Calculated properties

Compound & Space group & Case & Theory & Remark & Magnetization M [μ_B/atom] & experiment \\
\hline
Cu₂SnGeO₆ & Pmm2 & - & LDA+U & not the ground state & 0.20 & - \\
Co₂NiZnN & P4/mmm & - & r2SCAN & - & 0.62 & - \\
LaGdCo6B4 & P6/mmm & - & PBEsol & - & 0.58 & - \\
MnFe₂Si & Fm-3m & +1.6% isotropic strain within the (110) plane & HSE06 & - & 2.24 & unstrained MnFe2Si (Fm-3m): saturation moment per atom = 0.575 μB (saturation magnetization) \\
CaVNiAs₂ & I-4m2 & lattice parameters set to SrVNiAs₂ values & N12 & - & 0.18 & - \\
cubic Cs₂NaFeCl₆ & - & [001], [110] shear strain component = +2.25% & LDA & - & 0.50 & - \\
MgTaCo2 & P4/mmm & - & LDA & - & 0.03 & - \\
PdNi₂Al & P4/mmm & uniaxial strain ∥ [001]: -1.5%, transverse dimensions constant & LDA & - & 0.10 & - \\
Rb2MoOBr5 & I4mm & on the lattice of Cs2MoOBr5 & mBEEF & - & 0.11 & - \\
CuSnF₆ & P-1 & uniaxial [010] strain of -1.5% & r2SCAN & - & 0.12 & - \\
BaMnZnF₆ & P312 & - & PBEsol & - & 0.56 & - \\
CoNi₂Ga & P4/mmm & - & mBEEF & - & 0.54 & - \\